Calculated properties

AuCuAl2 (P3m1) / PET-MAD-S 1.6 (machine-learned potential) / C44 46.57 GPa / ν (Hill average) 0.352 / speed of sound (longitudinal, polycrystalline) 4.186 km s⁻¹ / polycrystalline shear wave velocity 2.002 km s⁻¹ / ΘD (elastic) 270.5 K
ZrCoBi (No. 216) / PBEsol / C44 56.12 GPa / ν (Hill average) 0.279 / speed of sound (longitudinal, polycrystalline) 4.687 km s⁻¹ / polycrystalline shear wave velocity 2.595 km s⁻¹ / ΘD (elastic) 321.0 K [experiment: Poisson's ratio = 0.278 (polycrystal, 295 K, ultrasonic speeds of sound), longitudinal speed of sound = 4.613 km/s (polycrystal, 295 K, ultrasonic speeds of sound), transverse speed of sound = 2.558 km/s (polycrystal, 295 K, ultrasonic speeds of sound), Debye temperature = 314 K (polycrystal, 295 K, from elastic constants, ultrasonic speeds of sound)]
Tc (Fm-3m) / PBEsol / C44 177.9 GPa / isotropically averaged Drude plasma energy 10.63 eV / mean ρ0 × λ over crystal directions 3.434 10⁻¹⁶ Ω m² / ν (Hill average) 0.303 / speed of sound (longitudinal, polycrystalline) 6.711 km s⁻¹ / polycrystalline shear wave velocity 3.568 km s⁻¹ [experiment: Tc (hcp, P63/mmc): Poisson's ratio = 0.316 (polycrystal, 78 K), longitudinal speed of sound = 6220 m/s (polycrystal, 298 K), transverse speed of sound = 3270 m/s (polycrystal, 298 K)]
LuAg (No. 221) / r2SCAN / C44 42.98 GPa / isotropically averaged Drude plasma energy 5.645 eV / mean ρ0 × λ over crystal directions 11.45 10⁻¹⁶ Ω m² / ν (Hill average) 0.306 / speed of sound (longitudinal, polycrystalline) 3.498 km s⁻¹ / polycrystalline shear wave velocity 1.848 km s⁻¹
zinc-blende InP (F-43m), at 8 GPa / PBEsol / C44 42.51 GPa / ν (Hill average) 0.364 / speed of sound (longitudinal, polycrystalline) 5.197 km s⁻¹ / polycrystalline shear wave velocity 2.400 km s⁻¹ / ΘD (elastic) 282.9 K [experiment: InP (F-43m) at ambient pressure: C44 = 46 GPa (single crystal, 298 K), Poisson's ratio = 0.36, transverse speed of sound = 3.1 km/s, Debye temperature = 425 K (quoted as acoustic-phonon Debye temperature, approximate); InP (zincblende, F-43m) at ambient pressure: longitudinal speed of sound = 5.13 km/s (300 K)]
B2 RuGa (Pm-3m), on the lattice of RuAl / PBE / C44 121.7 GPa / ν (Hill average) 0.306 / speed of sound (longitudinal, polycrystalline) 5.872 km s⁻¹ / polycrystalline shear wave velocity 3.103 km s⁻¹ / ΘD (elastic) 433.2 K
rocksalt TiC / PBE / C44 170.0 GPa / ν (Hill average) 0.210 / speed of sound (longitudinal, polycrystalline) 10.02 km s⁻¹ / polycrystalline shear wave velocity 6.075 km s⁻¹ / ΘD (elastic) 922.4 K [experiment: C44 = 175 GPa, Poisson's ratio = 0.19, longitudinal speed of sound = 10.12 km/s (ceramic, ultrasonic pulse-echo), transverse speed of sound = 6.1 km/s (ceramic, 96% dense, pulse-echo ultrasonic), Debye temperature = 841 K]
TaAs2 (No. 139) / MACE-MPA-0 (machine-learned potential) / C44 88.41 GPa / ν (Hill average) 0.241 / speed of sound (longitudinal, polycrystalline) 5.137 km s⁻¹ / polycrystalline shear wave velocity 3.002 km s⁻¹ / ΘD (elastic) 385.6 K